Calculated properties

- KLaAu4O8 (I-4): SevenNet-0 (machine-learned potential) volume 15.0 Å³/atom
- Ti2Co2GeSi (Pmn21): SevenNet-0 (machine-learned potential) volume 13.4 Å³/atom
- rutile-type O2Zr, +1.2% biaxial strain in the (001) plane: PET-MAD-S 1.6 (machine-learned potential) volume 13.1 Å³/atom; vs experimental value: unstrained O2Zr (P21/c): volume = 11.74 Å³/atom (diffraction)
- Al2GaInN4 (P-4m2): GGA-PBE volume 12.1 Å³/atom
- BGaP2 (P-4m2): PET-OMat-S (machine-learned potential) volume 15.9 Å³/atom
- Al3O6Sc (P-3m1): GGA-PBE volume 10.0 Å³/atom
- IO4Rb (F-43m): PBE+D3 volume 24.1 Å³/atom; vs experimental value: IO4Rb (I41/a): volume = 19.04 Å³/atom (diffraction)
- Co2NiSi6 (Cmcm): GFN1-xTB (tight binding) volume 14.0 Å³/atom
- Hg6SeS2Te3 (P31m): Stillinger-Weber (force field) volume 29.6 Å³/atom
- marcasite-type RuSb2, +0.75% biaxial strain in the (100) plane: GGA-PBE volume 22.6 Å³/atom; vs experimental value: unstrained RuSb2 (Pnnm): volume = 21.05 Å³/atom (diffraction)
- ordered PtGe0.4Si0.6 (P4/mmm): SevenNet-0 (machine-learned potential) (remark: doubtful: it relaxed to a cell whose proportions differ from the given one's by over 8%) volume 15.6 Å³/atom
- AgCuI2 (P-4m2): SevenNet-0+D3(BJ) (machine-learned potential) volume 30.0 Å³/atom
- BiF3 (Pm-3m): r²SCAN volume 23.1 Å³/atom; vs experimental value: BiF3 (Fm-3m): volume = 12.09 Å³/atom (295 K, diffraction)
- C6PbSi5 (P3m1), +1.6% biaxial strain in the (10-10) plane: GGA-PBEsol volume 11.8 Å³/atom
- BaBi4CaMg4 (P2/m): PBE+D3 volume 31.9 Å³/atom
- H4Li2Pd (I4/mmm): GGA-PBEsol volume 9.0 Å³/atom